Computed values

| Compound | Space group | Case | Functional | Remark | Result | lab value |
|---|---|---|---|---|---|---|
| MgZn2S3 (100) surface | Cmc21, orthorhombic | 11.6 Å film | HSE06 | - | ionisation energy 7.2 eV | - |
| SrInSn4 | Immm, orthorhombic | - | PET-OMAD-S (machine-learned potential) | without LO-TO splitting | top zone-centre optical mode 135 cm-1 | - |
| half-Heusler LiZnAs | F-43m, cubic | neutral missing arsenic atom (VAs), 48-atom cell | r2SCAN | - | calculated electronic gap between occupied and empty levels 0.000 eV | - |
| Ga2Te5 | I4/m, tetragonal | - | HSE06 | - | calculated maximum gap around the Fermi energy 1.613 eV; calculated electronic gap between occupied and empty levels 1.613 eV | Ga2Te5 (I4/m): smallest direct gap 1.36 eV (film, optical absorption corrected for scattering) |